First-principles data

| formula | symmetry | case | measured | method | remark | result |
|---|---|---|---|---|---|---|
| PbSi₂Ge₃ | F222, #22 | - | - | DFT-PBE | - | electronic DOS in a window of about ±0.4 eV centered on the Fermi energy 0.130 states/eV per atom |
| Si₃C | Imm2, #44 | P-on-Si substitution (P_{Si}) (site 3 of 3), substitution level 1/24 | - | DFT-PBEsol | - | unit-cell parameter a 3.399 angstrom; b-axis lattice constant 11.45 angstrom; lattice parameter c 6.037 angstrom; average bond length at the dopant site (2 nearest neighbors) 1.935 angstrom; volume change per atom -0.187 % |
| RbInS₂ | I-42d, #122 | (110) surface, film thickness 10.4 Å | - | HSE06@PBE | - | calculated Eg (direct) 3.121 eV |
| Al₃As₂Sb | Imm2, #44 | (100) surface, film thickness 8.3 Å | - | HSE06@PBE | - | calculated Eg (direct) 1.923 eV |
| Ga₂AlPAs₂ | Imm2, #44 | neutral Ga on the Al site (Ga_{Al}), periodic cell with 30 atoms | - | DFT-PBE | - | calculated width of the largest electronic gap close to EF 0.979 eV; calculated gap between the highest occupied and lowest unoccupied levels 0.979 eV |
| YPO₄ | - | (100) film, ~10 Å thick, outermost O replaced by S | - | DFT-PBEsol | - | ionization potential (IP) 5.50 eV |
| Ti₃Pt₂NiGe₃ | I-4m2, #119 | - | - | MACE-MPA-0 (machine-learned potential) | - | cell volume per atom 17.2 Å3/atom |
| HfTaW₂O₈ | P-1, #2 | - | - | DFT-PBEsol | - | cell volume per atom 11.6 Å3/atom |
| HgTe | - | (110) film, thickness t ≈ 7 Å | - | HSE06@PBE | - | calculated energy band gap 1.29 eV |
| BaSrF4 | R-3m | (11-20) surface, 4.3 Å film | - | DFT-PBEsol | doubtful: it includes the strain energy of another functional's geometry | E_surf 0.41 J m⁻² |
| Ir3Te5Se | Cm | - | - | DFT-PBEsol | - | ΔHf -0.32 eV/atom |
| ordered Sn₀.₅Si₀.₁₂₅Ge₀.₃₇₅ | Cm, #8 | - | - | GFN1-xTB (tight binding) | - | enthalpy of mixing ΔH_mix from the Imm2 end members SnGe and SnSi -43.83 meV atom⁻¹ |
| Ge | - | - | shear modulus = 54.8 GPa, Young's modulus = 138 GPa, C11 = 128.53 GPa (single crystal, 293 K, high purity), C12 = 48 GPa (single crystal, 300 K), C44 = 67.7 GPa (diamond structure, 298 K), Poisson's ratio = 0.28 | DFT-PBEsol | doubtful | Hill shear modulus 46.61 GPa; Hill Young's modulus EH 113.7 GPa; C11 114.2 GPa; C12 44.38 GPa; C44 56.56 GPa; Poisson's ratio (Hill) 0.220 |
| w-BN | - | (11-20) surface, film thickness 12.7 Å | BN (cubic, F-43m): electron affinity = -0.3 eV | revPBE | - | electron affinity 2.49 eV |
| HfZrGeSiO8 | I-4 | - | - | SevenNet-l3i5+D3(BJ) (machine-learned potential) | - | Debye temperature from elastic constants 558.0 K |
| La₂Ni₄SiGe₃ | Amm2, #38 | - | - | LAK | doubtful: it includes the strain energy of another functional's geometry | enthalpy of mixing ΔH_mix from the I4/mmm end members LaNi₂Ge₂ and LaNi₂Si₂ -1.913 meV atom⁻¹ |
| ordered Sn₀.₅Ge₀.₅O₂ | Pmn2₁, #31 | - | - | DFT (r2SCAN) | - | calculated energy band gap 1.72 eV |
| Bi2O2Se | I4/mmm | As substituting for Se, 1 in 5 | - | DFT (r2SCAN) | doubtful | total spin moment per cell 1 μB; max. atomic spin moment ms 0.265 μB |
| Al₂GaAs₃ | P3m1, #156 | - | - | PBE0@PBE | - | calculated energy band gap 2.52 eV |
| TiO₂-II | Pbcn, #60 | - | TiO2 (P42/mnm): volume = 10.39 Å³/atom (diffraction) | Buckingham (force field) | - | cell volume per atom 10.0 Å3/atom |
| SiC | P-6m2, #187 | Ga-on-Si substitution (Ga_{Si}) (site 1 of 2), substitution level 1/18 | - | rev-vdW-DF2 | - | unit-cell parameter a 3.113 angstrom; lattice parameter c 6.600 angstrom; average bond length at the dopant site (3 nearest neighbors) 1.891 angstrom; volume change per atom 0.346 % |
| SnGeSi14 | Cm | - | - | DFT-PBEsol | - | ΔHf 0.04 eV/atom |
| ordered PbS₀.₅Se₀.₅ | R-3m, #166 | (11-20) surface, film thickness 8.6 Å | - | DFT (r2SCAN) | - | ionization potential (IP) 4.94 eV |
| Si₃GeSn₂ | P3m1, #156 | neutral Si on the Ge site (Si_{Ge}), periodic cell with 24 atoms | - | DFT-PBEsol | - | electronic DOS in a window of about ±0.4 eV centered on the Fermi energy 0.090 states/eV per atom |
| WNbS₃Te | P3m1, #156 | - | - | r2SCAN+D3(BJ)-ATM | doubtful | electronic DOS in a window of about ±0.4 eV centered on the Fermi energy 0.457 states/eV per atom |
| ZrNb₂N₃ | Amm2, #38 | - | - | DFT (r2SCAN) | - | unit-cell parameter a 2.884 angstrom; b-axis lattice constant 3.006 angstrom; lattice parameter c 15.66 angstrom; calculated density 7.803 g cm⁻³; average nearest-neighbor distance 2.238 angstrom; mean interatomic distance between zirconium and its 6 nearest neighbouring atoms 2.291 angstrom |
| SnSi₅C₆ | P3m1, #156 | neutral Si vacancy defect (v_{Si}) (site 3 of 5), 48-site supercell, all Δμ = 0 relative to the elemental phases | - | MACE-MPA-0 (machine-learned potential) | - | defect formation enthalpy ΔHf 5.57 eV |
| rutile SnO₂ | - | - | volume = 11.92 Å³/atom (diffraction) | DFT-PBEsol | - | cell volume per atom 12.1 Å3/atom |
| TiSnSe | P3m1, #156 | (11-20) surface, film thickness 8.4 Å | - | DFT-PBEsol | - | E_surf 1.01 J m⁻² |
| Ba₃HfTi₂O₉ | Cmm2, #35 | neutral O vacancy defect (v_{O}) (next to 2 Hf), 30-site supercell, all Δμ = 0 relative to the elemental phases | - | DFT-PBEsol | - | defect formation enthalpy ΔHf 6.69 eV |
| TiAl | C2/m, #12 | (001) surface, film thickness 13.0 Å | - | DFT-PBEsol | - | work function φ 3.85 eV |
| Zr₂NbMoC₄ | P-1, #2 | Si-on-C substitution (Si_{C}) (next to 2 Mo, 1 Nb and 3 Zr), substitution level 1/16 | - | DFT-PBE | - | electronic DOS in a window of about ±0.4 eV centered on the Fermi energy 0.356 states/eV per atom |